When TiSi5C6 (#156) is calculated with GLLB-SC, the theoretical smallest direct gap is 2.117 eV. When PbHgSeTe (#123) is calculated with PBE, the density of states within about 0.2 eV of the Fermi level is 0.263 states/eV per atom and the mean Fermi velocity is 6.604 10⁵ m/s. When BAlN2 (#187) is calculated with r²SCAN0, the theoretical band gap is 5.12 eV. We ran SevenNet-l3i5 (machine-learned potential) on PbY2ZrO6 (#121) and found that its lowest optical phonon at the zone centre (negative if imaginary) is -256.1 cm⁻¹. When WTi3Si4 (Pmm2) (-1% biaxial strain in the (010) plane) is calculated with PET-OMAD-S (machine-learned potential), the volume is 14.2 Å³ per atom. We ran PBEsol on Ta (elemental tantalum) (#229) and found that its density is 16.96 g/cm³, its mean distance to the nearest neighbour is 2.844 Å, its lattice constant a is 3.284 Å and its mean distance from the Ta site to its 8 nearest neighbours is 2.844 Å. Experimentally, it has a density of 16600 kg/m³ (at STP) and a = 3.31 Å (bcc). When ZnPdO2 (Pmna) (+1% biaxial strain in the (010) plane) is calculated with PBE, the mean electron mass is 0.50 electron masses. When Si3GeN4SeO (#1) (+0.75% isotropic strain within the (100) plane) is calculated with r2SCAN, the lattice constant a is 4.875 Å, the lattice constant b is 5.571 Å, the lattice constant c is 5.595 Å, the density is 3.875 g/cm³, the mean distance to the nearest neighbour is 1.770 Å and the shortest distance from Se to its first shell of neighbours is 2.241 Å. When ordered Ge0.1875Si0.8125 (#8) (-1.6% isotropic strain within the (001) plane) is calculated with PET-OMAD-S (machine-learned potential), the energy relative to the unstrained cell is 5.243 meV/atom and the mean in-plane stress, positive in tension is -2.580 GPa. We ran PET-OMat-S (machine-learned potential) on ordered Si0.5Ge0.5 (#24) and found that its volume is 21.9 Å³ per atom. When ordered Cd0.5Zn0.5MnTe2 (#160) (uniaxially strained by -0.8% along [11-20]) is calculated with PW91 (remark: doubtful), the mean electron mass is 0.82 electron masses. When GaBP2 (#160) ((0001) biaxial strain, ε∥ = +2%, ε⊥ = 0) is calculated with PBE, the mean distance to the nearest neighbour is 2.103 Å, the shortest distance from Ga to its first shell of neighbours is 2.293 Å and the longest distance from Ga to its first shell of neighbours is 2.376 Å. When ordered Sc0.6Al0.4N (#166) ((0001) biaxial strain, ε∥ = +2.4%, ε⊥ = 0) is calculated with PET-OMAD-S+D3(BJ) (machine-learned potential), the energy relative to the unstrained cell is 19.45 meV/atom and the mean in-plane stress, positive in tension is 12.76 GPa. We ran r2SCAN on KMgLuH6 (#156) and found that its energy of formation is -0.27 eV per atom. We ran r2SCAN on Cs2LiSbI6 (#225) ((001) biaxial strain, ε∥ = +1.5%, ε⊥ = 0) and found that its energy relative to the unstrained cell is 1.952 meV/atom and its mean in-plane stress, positive in tension is 0.459 GPa. When Mn2FeO3 (P-3m1) is calculated with PBE, the lattice constant a is 3.117 Å, the lattice constant c is 7.541 Å, the density is 5.595 g/cm³ and the mean distance to the nearest neighbour is 2.194 Å. We ran WC on ordered Sn0.5Si0.5C (#186) (uniaxially strained by -1% along [0001]) (remark: doubtful: it includes the strain energy of another functional's geometry) and found that its energy relative to the unstrained cell is 1.358 meV/atom. We ran r2SCAN on spinel cadmium dichromium tetraoxide (spin-polarized, FM) and found that its volume is 11.5 Å³ per atom. Experiment gives CdCr2O4 (Fd-3m) a volume of 11.34 Å³/atom (diffraction). When ordered Si1.5Ge0.5C (#156) is calculated with r²SCAN+rVV10, the volume is 13.7 Å³ per atom. When α-SnO (P4/nmm) (+1.5% biaxial strain in the (001) plane) is calculated with optB88-vdW, the energy relative to the unstrained cell is 3.803 meV/atom and the mean in-plane stress, positive in tension is 2.024 GPa. We ran PET-OMAD-S (machine-learned potential) on Ta4BC (#97) and found that its lowest optical phonon at the zone centre (negative if imaginary) is 67.07 cm⁻¹. When Mg2CdO3 (#71) (-3% isotropic strain within the (001) plane) is calculated with PET-OMat-S+D3(BJ) (machine-learned potential), the energy relative to the unstrained cell is 19.05 meV/atom and the mean in-plane stress, positive in tension is -9.756 GPa. When LiAgO (F-43m) is calculated with MS2, the volume is 12.7 Å³ per atom. When B1 sodium fluoride ((001) biaxial strain, ε∥ = +2%, ε⊥ = 0) is calculated with r2SCAN, the mean in-plane stress, positive in tension is 2.389 GPa. When SnSi2 (#191) is calculated with PBE (remark: doubtful: it includes the strain energy of another functional's geometry), the energy relative to the I41/amd structure is 150.6 meV/atom. We ran LDA on Hf3Nb4 (#42) and found that its theoretical band gap is 0.00 eV. When Pb2TiSnO6 (#107) is calculated with r2SCAN, the mean electron mass is 0.73 electron masses. When AlBNAs (#187) ((0001) biaxial strain, ε∥ = +1%, ε⊥ = 0) is calculated with PBE+D3(BJ), the mean distance to the nearest neighbour is 1.899 Å, the shortest distance from Al to its first shell of neighbours is 1.899 Å and the longest distance from Al to its first shell of neighbours is 1.899 Å. When zinc-blende aluminum monophosphide (#216) (-1.2% isotropic strain within the (110) plane) is calculated with GFN1-xTB (tight binding), the volume is 21.2 Å³ per atom. When ordered Ta0.75Nb0.25Ru (#47) (under an applied pressure of 3 GPa) is calculated with PBEsol, the volume is 15.3 Å³ per atom. When ordered PbGe2.5Si2.5 (#156) is calculated with revPBE, the density of states within about 0.4 eV of the Fermi level is 0.116 states/eV per atom. When cubic perovskite caesium lead fluoride (-0.75% isotropic strain within the (001) plane) is calculated with PBE+D3(BJ), the theoretical smallest direct gap is 2.698 eV.